Crystal & Space group & System & Theory & Remark & Result & experimental value \\
\hline
CuSnO2 & C2/m & - & HSE06+D3(BJ) & - & largest spin moment on one atom 0.709 μB & - \\
CrPt$_{2}$In & #123 & +1.2% biaxial strain in the (001) plane & WC & - & largest spin moment on one atom 3.778 μB & - \\
Rh2O3(II)-type Fe$_{2}$O$_{3}$ & #60 & -2.25% biaxial strain in the (100) plane, other dimensions held & r²SCAN & - & largest spin moment on one atom 4.178 μB; energy relative to the unstrained cell 16.96 meV/atom; mean in-plane stress, positive in tension -12.31 GPa & unstrained Fe2O3 (hematite, R-3c): ordered moment 4.9 μB (for Fe, bulk) \\
NpCl$_{4}$ & #141 & - & sX-LDA & - & largest spin moment on one atom 3.339 μB & - \\
MgMn$_{3}$Hg$_{2}$Te$_{6}$ & #5 & on the lattice of MgCd3Hg2Te6 & HSE06 & - & largest spin moment on one atom 4.548 μB & - \\
HNiOCl & #8 & spins up-up-down & HSE06 & - & largest spin moment on one atom 1.684 μB; energy relative to the parallel start 3.239 meV per Ni atom & - \\
VTe & #63 & +1.2% uniaxial strain along [100] & LDA & - & largest spin moment on one atom 2.321 μB & - \\
BiMnO$_{3}$ & #146 & - & vdW-DF-C09 & not the ground state & largest spin moment on one atom 4.052 μB & BiMnO3 (monoclinic perovskite, C2): ordered moment 3.2 μB (for Mn, 20 K, neutron powder diffraction) \\
Heusler FeCo2Ge & Fm-3m & -3% biaxial strain in the (110) plane, other dimensions held & r²SCAN & - & largest spin moment on one atom 3.071 μB; energy relative to the unstrained cell 36.33 meV/atom; mean in-plane stress, positive in tension -17.98 GPa & - \\
Na$_{2}$MnF$_{6}$ & #162 & - & SOGGA11-X & - & largest spin moment on one atom 2.944 μB & - \\
SrV$_{2}$MoO$_{8}$ & #12 & -2.25% biaxial strain in the (010) plane & mTASK & - & largest spin moment on one atom 1.550 μB & - \\
Cd$_{2}$CoC$_{10}$N$_{4}$O$_{8}$H$_{14}$Cl$_{4}$ & #2 & - & PBEsol & - & largest spin moment on one atom 0.928 μB & - \\
CaV$_{2}$O$_{5}$ & #59 & - & HSE06 & not the ground state & largest spin moment on one atom 1.010 μB & - \\
Sr3Fe3Si2SbO14 & P321 & spins parallel & LDA+U & - & largest spin moment on one atom 3.693 μB & Sr3Fe3Si2SbO14 (P321): ordered moment 4.31 μB (for Fe, 1.8 K, neutron powder diffraction) \\
C$_{7}$H$_{7}$Cl$_{2}$CuN$_{7}$ & #2 & at 3 GPa & LDA & - & largest spin moment on one atom 0.475 μB & - \\
CdMnS$_{2}$ & #8 & +1% biaxial strain in the (100) plane, other dimensions held & SCAN & - & largest spin moment on one atom 4.317 μB & - \\
Zr$_{2}$FeIn$_{3}$ & #194 & - & LDA & not the ground state; doubtful & largest spin moment on one atom 2.030 μB & - \\
Mg$_{4}$MnSe$_{4}$Te & #82 & - & HSE06 & - & largest spin moment on one atom 4.573 μB & - \\
La2NiHfO6 & R-3 & - & HSE06 & not the ground state & largest spin moment on one atom 1.749 μB & - \\
Mg$_{5}$MnS$_{6}$ & #12 & - & optB88-vdW+SOC & - & largest spin moment on one atom 4.282 μB; largest orbital moment on one atom, in size 0.005 μB & - \\
LaMoO$_{4}$ & #88 & - & HSE06 & - & largest spin moment on one atom 0.779 μB & - \\
β-O & R-3m & - & HSE06+D3(BJ) & - & largest spin moment on one atom 0.832 μB & - \\
VMo$_{2}$TaSe$_{8}$ & #156 & -1.5% uniaxial strain along [11-20] & HSE06 & - & largest spin moment on one atom 1.289 μB & - \\
MnRhAsO & #59 & spins up-up-down-down & LDA & - & largest spin moment on one atom 2.842 μB & - \\
KSmO$_{2}$ & #166 & +2.25% uniaxial strain along [11-20] & r²SCAN & - & largest spin moment on one atom 4.871 μB & - \\
CrNiF$_{6}$ & #148 & -2% biaxial strain in the (0001) plane & LDA+U & - & largest spin moment on one atom 1.920 μB & - \\
Pr2Zr2O5S2 & I4/mmm & - & PBEsol & - & largest spin moment on one atom 1.897 μB & - \\
PbVS3 & Cmc21 & spins alternating (100) planes & r²SCAN & - & largest spin moment on one atom 0.996 μB & - \\
KCrF$_{2}$Cl$_{2}$ & #123 & - & vdW-DF-cx & not the ground state & largest spin moment on one atom 2.732 μB & - \\
RhCo$_{3}$Ni$_{2}$Ga$_{6}$ & #139 & on the lattice of RhCo3Ni2Al6 & HISS & doubtful & largest spin moment on one atom 1.684 μB & - \\
FeCuAl & #129 & spins parallel & WC & - & largest spin moment on one atom 2.014 μB & - \\
TiWAl$_{10}$ & #149 & +1.5% biaxial strain in the (0001) plane, other dimensions held & rVV10 & doubtful & largest spin moment on one atom 0.062 μB & - \\